Calculated properties

## HfS5SeSn2, freestanding sheet
PBEsol results
calculated band gap: 0.68 eV

## Cs3Bi in Fm-3m, on the lattice of Rb3Bi
HSE06 results
calculated band gap: 1.34 eV
measured: unstrained Cs3Bi (β, Fm-3m): band gap = 0.55 eV

## monoclinic AlBGa4N6 in Cm, #8
LDA results
calculated band gap: 2.61 eV

## monoclinic ordered Al0.5Ga0.5As in Cc, #9
PBEsol results
calculated band gap: 0.95 eV

## InTe-II, -3% uniaxial strain along [001]
PW91 results
calculated band gap: 0.00 eV
measured: unstrained InTe (tetragonal TlSe-type, I4/mcm): band gap = 0.4 eV (77 K, scanning tunnelling spectroscopy)

## rhombohedral BiSbSe4Sn in R3m, #160
HSE06 results
calculated band gap: 0.41 eV

## tetragonal O2PbZn in P4mm, #99, at 3 GPa
PBEsol results
calculated band gap: 1.38 eV

## monoclinic CNi2S2Te in P2_1, #4, +1% biaxial strain in the (001) plane, other dimensions held
PBE results
calculated band gap: 0.00 eV

## cubic ordered In0.75Ga0.25P in P-43m, #215
PBE0 results
calculated band gap: 2.45 eV
measured: In0.75Ga0.25P (P63mc): band gap = 1.6 eV (nanostructure, 10 K, photoluminescence assigned to band-to-band emission)

## trigonal Ge2SiTa in P3m1, #156
r2SCAN results
calculated band gap: 0.00 eV

## chalcopyrite CuGaS2 in I-42d
PBE+D3 results
calculated band gap: 0.74 eV
measured: band gap = 2.4 eV

## LiZnAuSn in F-43m
WC results
calculated band gap: 0.00 eV

## In3Al3PAs5 in P3m1, +1.5% biaxial strain in the (0001) plane
HSE06@PBE results
calculated band gap: 1.31 eV

## trigonal S2Se4Sn2Ti in P3m1, #156, +1% uniaxial strain along [11-20]
HSEsol results
remark: doubtful: the step to a band edge, which was taken from another method's bands, may not hold here
calculated band gap: 0.49 eV

## AgLiTaNbO6 in R3
LDA results
calculated band gap: 2.44 eV

## tetragonal Cu2PdTi in P4/mmm, #123
PBEsol results
calculated band gap: 0.00 eV

## monoclinic Bi3SbTe6 in Pm, #6, +1.2% uniaxial strain along [100]
SCAN results
calculated band gap: 0.33 eV

## Pd3P2S8 in P-3m1, -3% uniaxial strain along [1-100]
GLLB-SC results
calculated band gap: 2.40 eV
measured: unstrained Pd3P2S8 (trigonal, P-3m1): optical gap = 2.2 eV (approximate)

## SiC3 in P-4m2, +4.5% biaxial strain in the (001) plane, other dimensions held
GW (G0W0 from PBE) results
calculated band gap: 2.60 eV

## cubic ordered Rb0.5K0.5CaF3 in Fm-3m, #225
HSE06@PBE results
calculated band gap: 8.56 eV

## tetragonal GaNbO6Pb2 in P4/mmm, #123, on the lattice of Pb2InNbO6
PBE0@PBE results
calculated band gap: 3.74 eV

## rhombohedral Ba2LaO6Ru in R-3, #148, at 10 GPa
WC results
calculated band gap: 0.16 eV

## Cd2HgTe3 in C222, +2% biaxial strain in the (001) plane
rev-vdW-DF2 results
calculated band gap: 0.00 eV

## Cd2ZnS3 in I-4m2, +3% biaxial strain in the (001) plane
PBE results
calculated band gap: 1.19 eV

## ZnTeO4 in Pnma
HSE03 results
calculated band gap: 2.48 eV

## BN in P63/mmc, +1% biaxial strain in the (0001) plane
PBE0@PBE results
calculated band gap: 5.52 eV
measured: unstrained BN (hexagonal, P63/mmc): band gap = 5.95 eV (single crystal, direct, estimated from experiment)

## monoclinic Mg2O3Zn in C2/m, #12
HSE06@PBE results
calculated band gap: 4.65 eV

## rhombohedral N2SiZn in R3m, #160, +1.5% biaxial strain in the (10-10) plane
PBEsol results
calculated band gap: 0.57 eV

## ilmenite-type MgSnO3 in R-3, at 5 GPa
r2SCAN results
calculated band gap: 3.72 eV
measured: MgSnO3 (phase not stated): optical gap = 3.38 eV (film, direct allowed, spray-deposited from 1:1 Mg:Sn solution, annealed at 500 C, Tauc plot)

## rhombohedral PbSSnTe in R3m, #160, at 0.5 GPa
B3PW91 results
remark: doubtful: the step to a band edge, which was taken from another method's bands, may not hold here
calculated band gap: 0.89 eV

## TeZn
SCAN results
calculated band gap: 1.62 eV
measured: band gap = 2.3 eV (bulk)

## ZrS2, sheet
PBE results
calculated band gap: 1.19 eV